Simulation summary

| Compound | Symmetry | Case | Method | Remark | Ionization energy [eV] | measured |
|---|---|---|---|---|---|---|
| monoclinic AgF4OV | P21/c | (001) surface plane, outermost layer F, subsurface O, from the bulk band edges | hybrid DFT (HSE06) | - | 8.4 | - |
| NdMnPO | P4/nmm | (101) surface, ending in P over MnO, from the bulk band edges | hybrid DFT (HSE06) | 4f levels left out | 5.2 | - |
| triclinic B2Fe2O5 | P-1 | (10-1) surface plane, outermost layer O, subsurface Fe, B and 2 O, from the bulk band edges | r²SCAN+U | - | 5.0 | - |
| monoclinic Sb2Se3 | C2/m | (201) surface plane, outermost layer Se, subsurface Se and Sb, from the bulk band edges | r²SCAN+rVV10 | - | 5.3 | Sb2Se3 (orthorhombic, Pbnm setting, Pnma): ionisation energy = 5.13 eV ((100) face, XPS valence band edge and secondary electron cut-off) |